According to DFT (PBE), CdZnPBr in Cm has a formation energy per atom of -0.34 eV/atom.
According to PW91, Hg2Mg3S4Se in R3m has an average electron effective mass of 0.11 m₀.
At the PET-OMat-S+D3(BJ) (machine-learned potential) level, ordered Hf0.5Zr0.5Se2 in P-3m1 ((0001) biaxial strain, ε = +1.5%) shows an E(ε) − E(0) of 4.530 meV per atom and a ⟨σ∥⟩ (tension positive) of 1.932 GPa.
At the DFT (PBEsol) level, AgLi5AlSn in R3m shows a ρ_calc of 3.568 g/cc, an average nearest-neighbour interatomic distance of 2.734 Å, a lattice parameter along the a axis of 4.562 Å and a mean first-shell distance at the Li site of 2.932 Å.
According to SCAN, CSi3 in R3m has an average DOS within approximately ±0.2 eV of the Fermi level of 0.160 states/eV per atom and a mean Fermi velocity ⟨vF⟩ of 6.498 10⁵ m/s.
According to DFT (PBEsol), RhPt in R-3m (+1.12% shear strain between [0001] and [11-20]) has an average DOS within approximately ±0.2 eV of the Fermi level of 1.684 states/eV per atom, a mean Fermi velocity ⟨vF⟩ of 4.346 10⁵ m/s, an E(ε) − E(0) of 0.667 meV per atom and a τ_shear of 1.360 GPa.
At the DFT (PBE) level, Sc2Ti2O7 in C2/m ((010) biaxial strain, ε∥ = +1.5%, ε⊥ = 0) (remark: doubtful) shows an average electron effective mass of 3.38 m₀.
At the PET-MAD-S 1.6+D3(BJ) (machine-learned potential) level, SiPCl in Ima2 (remark: doubtful: it relaxed to a cell whose proportions differ from the given one's by over 8%) shows a volume per atom of 25.7 A^3/atom.
According to PET-OMat-S (machine-learned potential), CuPt-ordered GaAs0.5Sb0.5 ((0001) biaxial strain, ε = -1.5%) has a volume per atom of 26.3 A^3/atom.
According to r2SCAN meta-GGA, fluorite CaF2 (remark: without LO-TO splitting) has a top zone-centre optical mode of 331 cm^-1. Experimentally, it has a highest zone-centre phonon of 323 cm⁻¹ (fluorite, single crystal, 300 K, Raman spectroscopy).
At the non-SCC DFTB (tight binding) level, lonsdaleite (C) ((10-10) biaxial strain, ε = -3%) shows a calculated direct gap Eg,dir of 7.335 eV. Experiment gives unstrained C (diamond, Fd-3m) a smallest direct gap of 7.02 eV (single crystal, 295 K, type IIb, optical).
According to WC, LaAl2Ge2 in P-3m1 has an average DOS within approximately ±0.2 eV of the Fermi level of 0.367 states/eV per atom.
According to DFT (PBE), Na2O in Pn-3m (on the lattice of Ag2O) has a C11 of 38.93 GPa, a C12 of 54.33 GPa and a C44 of 10.89 GPa.
At the r2SCAN meta-GGA level, cubic CaZrO3 in Pm-3m shows a volume per atom of 13.9 A^3/atom. As measured, CaZrO3 (Pm-3m) has a volume of 12.99 Å³/atom (diffraction).
At the r2SCAN meta-GGA level, BaCaV2O6 in P-6m2 (remark: doubtful) shows an average DOS within approximately ±0.2 eV of the Fermi level of 0.328 states/eV per atom and a spin polarization P close to the Fermi level of 53.39 %.
According to r2SCAN meta-GGA, Ba2H3NO6 in P-62m (remark: doubtful) has an average electron effective mass of 3.60 m₀.